TaNiP2 (Pnma); r2SCAN; mean atomic volume 14.0 Å³ per atom
Hg2BeSnS4 (I-42m); r2SCAN; mean atomic volume 23.6 Å³ per atom
PtPo2 (P-3m1, trigonal); r2SCAN+D4; mean atomic volume 27.8 Å³ per atom
RhLiK2H6 (P-3m1, trigonal); r2SCAN+rVV10; mean atomic volume 13.4 Å³ per atom
BeB2S4 (I-42m, tetragonal); r2SCAN; mean atomic volume 14.0 Å³ per atom
Sr3H4S5 (P-3m1); r2SCAN+rVV10; mean atomic volume 22.7 Å³ per atom
Bi2SrLiBr (I4/mmm, tetragonal); r2SCAN; mean atomic volume 29.4 Å³ per atom
ZnNaPS4 (I-4, tetragonal); r2SCAN+rVV10; mean atomic volume 21.2 Å³ per atom
TlNa3 (I4/mmm, tetragonal); r2SCAN; mean atomic volume 29.3 Å³ per atom
TaFeP (Pnma); r2SCAN; mean atomic volume 12.4 Å³ per atom
Cd2Ba3As4 (C2/m, monoclinic); r2SCAN+rVV10; mean atomic volume 29.4 Å³ per atom [experiment: volume = 29.56 Å³/atom (296 K, diffraction)]
BaPoB2O6 (R-3, rhombohedral); PBEsol; mean atomic volume 14.2 Å³ per atom